{"compound": "cubic perovskite CaNbO3", "space_group": "Pm-3m, no. 221", "method": "r2SCAN", "density of states within about 0.2 eV of the Fermi energy [states/eV per atom]": 0.232}
{"compound": "Ti2CrCN2", "space_group": "P-3m1, no. 164", "system": "(11-20) in-plane biaxial strain of -2.25%", "method": "PET-OMat-S (machine-learned potential)", "strain energy per atom [meV per atom]": 16.13, "average of the two in-plane principal stresses (tension taken as positive) [GPa]": -12.53}
{"compound": "NbRu11", "space_group": "R32, no. 155", "method": "GFN1-xTB (tight binding)", "arithmetic mean of the Voigt and Reuss shear moduli [GPa]": 139.6, "E_Hill [GPa]": 342.8, "elastic constant C11 [GPa]": 391.3, "elastic constant C12 [GPa]": 119.2, "elastic constant C13 [GPa]": 106.2, "elastic constant C33 [GPa]": 447.2}
{"compound": "BaCaF4", "space_group": "P4/mmm, no. 123", "method": "PBE", "mean atomic volume [Å^3/atom]": 17.0}
{"compound": "TlInZr2O6", "space_group": "Amm2, no. 38", "method": "r2SCAN", "calculated band-gap energy [eV]": 1.28}
{"compound": "WMoSe4", "space_group": "P-6m2, no. 187", "system": "under uniaxial strain of -2.25% in the [0001] direction, other dimensions fixed", "method": "PBE+D3(BJ)", "remark": "without LO-TO splitting", "maximum zone-center phonon frequency (no LO-TO splitting) [cm⁻¹]": 351}
{"compound": "Na2RbBiI6", "space_group": "Fm-3m, no. 225", "method": "PBEsol", "crystal density [g/cm³]": 3.519, "mean nearest-neighbor separation [Å]": 3.358, "a-axis lattice constant [Å]": 12.77, "average distance from the Na site to its 12 nearest neighbors [Å]": 4.516}
{"compound": "palladium", "space_group": "Im-3m, no. 229", "method": "r2SCAN", "density of states within about 0.2 eV of the Fermi energy [states/eV per atom]": 1.234, "mean magnitude of the group velocity on the Fermi surface [10⁵ m/s]": 4.918, "total energy with respect to the I4/mmm structure [meV per atom]": 2.66}
{"compound": "PbSiSb2", "space_group": "R3m, no. 160", "method": "revTPSS", "density of states within about 0.2 eV of the Fermi energy [states/eV per atom]": 0.403, "mean magnitude of the group velocity on the Fermi surface [10⁵ m/s]": 6.487}
{"compound": "K4RuIrO6", "space_group": "C2", "method": "PBE", "magnetic moment per atom [Bohr magnetons per atom]": 0.12}
{"compound": "NbSn2SSe5", "system": "freestanding sheet, -1% in-plane biaxial strain", "method": "PET-OMat-S (machine-learned potential)", "strain energy per atom [meV per atom]": 1.664, "mean normal membrane stress (tension positive) [N/m]": -0.644}
{"compound": "PdCrO2", "space_group": "C2/m, no. 12", "system": "uniaxially strained by -3% along [010]", "method": "r2SCAN", "density of states within about 0.4 eV of the Fermi energy [states/eV per atom]": 0.157, "maximum local spin moment [Bohr magnetons]": 2.229, "experiment": "PdCrO2 (R-3m): ordered moment = 2.2 μB (for Cr, at 2 K, by neutron diffraction, on a single crystal)"}
{"compound": "Ga2B2N3Sb", "space_group": "Pmm2, no. 25", "method": "LDA", "mean atomic volume [Å^3/atom]": 14.4}
{"compound": "GaAlO3", "space_group": "R3m, no. 160", "system": "(11-20) in-plane biaxial strain of +1.6%", "method": "MACE-MPA-0 (machine-learned potential)", "strain energy per atom [meV per atom]": 4.886, "average of the two in-plane principal stresses (tension taken as positive) [GPa]": 4.928}
{"compound": "HfZr2O6", "space_group": "C2", "system": "-2.4% uniaxial strain along [100]", "method": "r²SCAN+rVV10", "CBM effective mass [m_e]": 0.62}
{"compound": "ε-zirconium dihydride", "method": "PBE", "crystal density [g/cm³]": 5.615, "mean nearest-neighbor separation [Å]": 2.083, "a-axis lattice constant [Å]": 3.534, "cell length c [Å]": 4.415, "average distance from the Zr site to its 8 nearest neighbors [Å]": 2.083, "experiment": "density = 5.6 g/cm³ (298 K), a = 3.52, c = 4.45 Å (tetragonal)"}